Compound  Symmetry  System  Functional  Remark  Result  expt.
Rb2CoFeO4  Pc  transition: Curie  r²SCAN linear response, mean field  -  mean-field Curie temperature from linear-response theory 1423 K  -
rocksalt neptunium phosphide  -  -  r²SCAN+rVV10  -  site magnetic moment (max.) 3.49 Bohr magnetons; μ0M 0.96 T; absolute DOS spin polarization at EF 50 %; ferromagnetic stabilization energy relative to the lowest competing magnetic order 28 meV per magnetic atom  ordered moment = 2.3 μB (NaCl type, for Np, larger of two moments in 3+3- structure)
L12 LaTl3(100)  -  -  r²SCAN  -  specific surface energy 0.72 J/m²  -
LiMgVF7  C2221  element: Li  PBEsol+U+V (each end's U and V by linear response)  -  average potential vs. Li metal for complete Li removal, calculated with PBEsol+U+V 5.25 V  -
Sc2Pt2In  P4/mbm  -  r²SCAN  -  theoretical density 10.38 g cm⁻³; energy relative to competing phases 2 meV per atom; cohesive energy Ec 5.51 eV per atom; total DOS at the Fermi energy 0.51 per eV per atom  -
ellisite (Tl3AsS3)  R3m  -  r²SCAN  -  calculated electronic band gap 1.34 eV  -
manganese(III) oxide hydroxide  Pna21  -  r²SCAN+U+rVV10  the magnetic order is undecided  net magnetization 1.00 μ_B/atom  -
K2LuTe2Cl  P63/mmc  -  HSE06  -  calculated direct band gap 3.01 eV  -
Ca2HgGe  Fm-3m  -  r²SCAN  -  theoretical density 5.82 g cm⁻³; energy relative to competing phases 9 meV per atom; cohesive energy Ec 2.80 eV per atom; total DOS at the Fermi energy 0.038 per eV per atom  -
RbYS2  R-3m  -  r²SCAN  -  energy required to release solid S 4.11 eV per atom; first-stage gravimetric sulfur release capacity 13.4 %  -
PdBr4  Cmmm  -  HSE06  -  calculated electronic band gap 0.08 eV  -
BaPtBi  P-6m2  -  r²SCAN  -  E_form -0.89 eV per atom  -
MnFeO2(OH)2  Fdd2  -  r²SCAN  -  volume 8.2 Å^3/atom  -
Cu3Fe5O12  Im-3  -  r²SCAN+U  -  theoretical density 5.61 g cm⁻³; energy relative to competing phases 165 meV per atom; total DOS at the Fermi energy 0.23 per eV per atom  -
Cu3PS4  P63mc  -  r²SCAN+rVV10  -  volume 16.9 Å^3/atom  Cu3PS4 (Pmn21): volume = 17.52 Å³/atom (diffraction)
KTlO2  R-3m  -  GGA-PBE  -  E_form -1.01 eV per atom  -
selenious anhydride  Ama2  -  the RPA on formation and cohesion (on PBEsol's orbitals)  -  random-phase-approximation (RPA) formation energy -0.71 eV per atom; E_coh (RPA) 3.08 eV per atom  SeO2 (tetragonal, P42/mbc): formation enthalpy = -225.4 kJ/mol, or -0.7787 eV/atom (298.15 K)
Lu2MnPd2  P4/mbm  -  r²SCAN  -  E_form -0.70 eV per atom  -
CaAuSb  P63mc  -  GGA-PBE  -  theoretical density 7.86 g cm⁻³; energy relative to competing phases -141 meV per atom; cohesive energy Ec 3.37 eV per atom; total DOS at the Fermi energy 0.03 per eV per atom  -
TlV2O4(IO3)3  Ima2  -  r²SCAN+rVV10  -  theoretical density 5.35 g cm⁻³; energy relative to competing phases 4 meV per atom; cohesive energy Ec 4.02 eV per atom  -
LiSrLa3FeO8  Amm2  -  r²SCAN+U  -  site magnetic moment (max.) 3.15 Bohr magnetons; μ0M 0.00 T; ferromagnetic stabilization energy relative to the lowest competing magnetic order -9 meV per magnetic atom  -
ScWO4  Cm  -  r²SCAN+U  the magnetic order is undecided  net magnetization 0.17 μ_B/atom  -
TiCoAuIn  P4/nmm  -  r²SCAN  -  calculated electronic band gap 0.00 eV  -
PbLuAuSe3  P-1  -  rev-vdW-DF2  -  calculated electronic band gap 1.01 eV  -
LiTi2Pt3As3  P3m1  -  r²SCAN  -  E_form -0.82 eV per atom  -
SrZrN2  R-3m  -  HSEsol  -  calculated direct band gap 1.59 eV; theoretical density 6.08 g cm⁻³; energy relative to competing phases -100 meV per atom  -
niobium diarsenide  C2/m  -  GGA-PBE  -  volume 18.4 Å^3/atom  volume = 18.01 Å³/atom (295 K, diffraction)
MgZr2Br6  P-3m1  -  r²SCAN+rVV10  -  calculated electronic band gap 1.03 eV  -
yttrium titanium oxysulfide  I4/mmm  -  r²SCAN  -  calculated electronic band gap 1.14 eV  band gap = 1.9 eV (Ruddlesden-Popper type layered perovskite, tetragonal, powder, UV-vis diffuse reflectance spectroscopy)
SmAgAs2  P4/nmm  -  r²SCAN  4f moments left out  net magnetization 0.00 μ_B/atom  -
NaOH·H2O  P2  -  r²SCAN+rVV10  -  volume 8.7 Å^3/atom  -
Ag2F3  Pnma  -  r²SCAN  -  net magnetization 0.00 μ_B/atom  -